BiSrO3 (R3, #146) by r²SCAN => energy above hull (E_hull) 39 meV atom⁻¹, cohesive energy (E_coh) 4.48 eV atom⁻¹, density ρ 6.97 g cm⁻³, formation enthalpy with spin-orbit coupling -1.861 eV atom⁻¹
SnSrTe2 (P4/mmm, #123) by r2SCAN+SOC (remark: The undoped crystal's own electrons and holes change the coefficient by 10 μV/K or more up to 10¹⁸ per cm³ at 600 K and up to 10¹⁹ at 900 K, and the second set's often at heavier doping and lower temperature too. Those values hang on the gap, and on giving electrons and holes the same relaxation time. r2SCAN usually makes a gap too narrow. HSE06 gives these bands a gap of 0.50 eV) => undoped electrical conductivity over relaxation time at room temperature 0.0013 ×10¹⁸ per Ω m s, undoped electrical conductivity over relaxation time at 600 K 0.097 ×10¹⁸ per Ω m s, undoped electrical conductivity over relaxation time at 900 K 0.64 ×10¹⁸ per Ω m s
BaCaSe2O8 (R-3, #148) by r²SCAN => averaged Ba self-IFC 65 N/m, averaged Ca self-IFC 120 N/m, averaged Se self-IFC 969 N/m, averaged O self-IFC 260 N/m
palladium(II) selenide (PdSe) (P4_2/m, #84) by r²SCAN => mean atomic volume 20.1 Å³ per atom; vs experiment: PdSe (P42/mbc): volume 19.50 Å³/atom (153 K, diffraction)